Computed values

Task: estimate the PET-OMat-S (machine-learned potential) result for ZnGa6SiN8 (space group Pm) (at 12 GPa).
Answer: volume 10.8 A^3/atom

Q: What does DFT-PBEsol give for Ga3AlAs4 (space group #115) ((001) biaxial strain, ε = +2%)?
A: The strain-induced change in total energy is 6.035 meV per atom and the ⟨σ_∥⟩ (tension positive) is 2.080 GPa.

Task: estimate the PET-OMat-S (machine-learned potential) result for NiCuAl2 (space group #10) ((001) biaxial strain, ε = -1%).
Answer: strain-induced change in total energy 2.128 meV per atom and ⟨σ_∥⟩ (tension positive) -2.687 GPa

Task: estimate the MS2 result for W2Ta2Ge3Si5 (space group #6).
Answer: mean density of states in a window of roughly ±0.4 eV centred on E_F 0.247 states/eV per atom

Q: What does DFT-PBEsol give for rhombohedral AlF3 (remark: without LO-TO splitting)?
A: The highest-frequency Γ mode without LO–TO splitting is 694 cm⁻¹.

Q: What does TPSS give for Ba2InTaO6 (space group P4/mmm)?
A: The average electron effective mass is 0.46 m0.

Q: What does PET-MAD-S 1.6 (machine-learned potential) give for TiN (space group #225) (in the HfN lattice) (remark: without LO-TO splitting)?
A: The highest-frequency Γ mode without LO–TO splitting is 330 cm⁻¹.

Q: What does DFT (LDA) give for Mo3ReS4Se4 (space group Pm)?
A: The mean density of states in a window of roughly ±0.4 eV centred on E_F is 0.247 states/eV per atom.

Q: What does DFT-PBEsol give for Ti2VTa2C5 (space group #166) (remark: without LO-TO splitting)?
A: The highest-frequency Γ mode without LO–TO splitting is 708 cm⁻¹.

Task: estimate the DFT-PBE result for a 2D sheet of TiCl3.
Answer: max. atomic spin moment m_s 0.753 Bohr magnetons

Q: What does SevenNet-0 (machine-learned potential) give for BaTiTe2H2 (space group #25) ((100) biaxial strain, ε_∥ = +2.25%, ε_⊥ = 0)?
A: The strain-induced change in total energy is 7.748 meV per atom and the ⟨σ_∥⟩ (tension positive) is 2.538 GPa.

Q: What does SevenNet-0 (machine-learned potential) give for LuTaO4 (space group #13)?
A: The volume is 12.6 A^3/atom.
Measurements on it find a volume of 11.92 Å³/atom (diffraction).

Task: estimate the DFT-PBEsol result for delta-TiCu.
Answer: formation energy from the elements -0.05 eV/atom
In experiments on TiCu (P4/nmm), the formation enthalpy is -0.0995 eV/atom (powder, high-temperature calorimetry).

Q: What does PBE0@PBE give for a sheet of Ge2SSe (-1.2% biaxial strain in its plane)?
A: The IP is 4.54 eV.

Q: What does PBE+D3(BJ) give for Mg2ZnCl6 (space group #12)?
A: The formation energy from the elements is -1.72 eV/atom.

Task: estimate the HSE06@PBE result for SnGe2SiO8 (space group #10) ((001) biaxial strain, ε = +1%).
Answer: theoretical minimum direct energy gap 3.454 eV

Task: estimate the DFT-PBE result for TaNb3S8 (space group #10).
Answer: mean density of states in a window of roughly ±0.4 eV centred on E_F 0.568 states/eV per atom

Task: estimate the AM05 result for FeSi-type MnSi (+3% strain along the [110] axis, no transverse cell relaxation).
Answer: magnetic moment per atom 0.48 μ_B/atom
Measurements on unstrained MnSi (cubic B20, P213) find a saturation moment per atom of 0.2 μB (single crystal, SQUID magnetometry).

Q: What does MACE-MPA-0 (machine-learned potential) give for HfNb2TiC4 (space group #12)?
A: The frequency of the lowest Γ-point optical mode (negative values denote imaginary frequencies) is 140.2 cm⁻¹.

Task: estimate the DFT-PBEsol result for a 2D sheet of SnPtSe2S2.
Answer: unit-cell edge length a 3.665 Å, cell length b 6.325 Å, ⟨d_NN⟩ 2.462 Å, thickness between the outermost atoms 3.108 Å, minimum first-shell coordination distance d_min of Pt 2.394 Å and longest Pt–neighbour distance in the first coordination sphere 2.513 Å

Task: estimate the HSE06@PBE result for HGaO2 (space group #198).
Answer: theoretical energy band gap 3.92 eV
When HGaO2 (Pnma) is measured, the band gap is 5.27 eV (film).

Q: What does SCAN give for WReS2Se2 (space group #187) (remark: doubtful: it includes the strain energy of another functional's geometry)?
A: The formation energy from the elements is -0.40 eV/atom.

Task: estimate the DFT (LDA) result for Hf3V2CN4 (space group R-3m).
Answer: formation energy from the elements -1.66 eV/atom

Q: What does DFT-r2SCAN give for Sn2ZnO3 (space group #12) ((001) biaxial strain, ε = +2%)?
A: The unit-cell edge length a is 9.693 Å, the cell length b is 5.492 Å, the cell length c is 8.219 Å, the mass per unit volume is 5.764 g/cm^3, the ⟨d_NN⟩ is 2.113 Å and the minimum first-shell coordination distance d_min of Sn is 2.172 Å.

Q: What does DFT-r2SCAN give for CuAu-ordered Ga2AsSb (space group #115)?
A: The elastic-constant Debye temperature T_D is 302.5 K.

Task: estimate the PBE+D3 result for Na4B2O5 (space group #15) ((100) biaxial strain, ε = -1%).
Answer: theoretical minimum direct energy gap 3.821 eV

Q: What does DFT-PBEsol give for MnFeNi2 (space group #123) ((001) biaxial strain, ε = -1%)?
A: The out-of-plane strain ε_⊥ for the (001) orientation is 0.958 %.

Q: What does HSE06@PBE give for Sr3SnSe (space group #156) (in the Sr3GeSe lattice)?
A: The theoretical energy band gap is 0.91 eV.

Task: estimate the DFT-PBEsol result for a 2D sheet of Hf2VSe6 (under an in-plane biaxial strain of -1.2%).
Answer: ⟨d_NN⟩ 2.562 Å, thickness between the outermost atoms 3.266 Å, minimum first-shell coordination distance d_min of Hf 2.599 Å and longest Hf–neighbour distance in the first coordination sphere 2.671 Å

Task: estimate the DFT-r2SCAN result for Sn5Si11 (space group #6).
Answer: formation energy from the elements 0.18 eV/atom

Task: estimate the MS2 result for YAu2Cd (space group Fm-3m).
Answer: mean density of states in a window of roughly ±0.2 eV centred on E_F 0.506 states/eV per atom and Fermi velocity averaged over the Fermi surface 7.607 10⁵ m/s

Task: estimate the DFT-PBE result for Li2CoTiO4 (space group #1) (ordered P1 structure) (remark: not the ground state).
Answer: volume 9.1 A^3/atom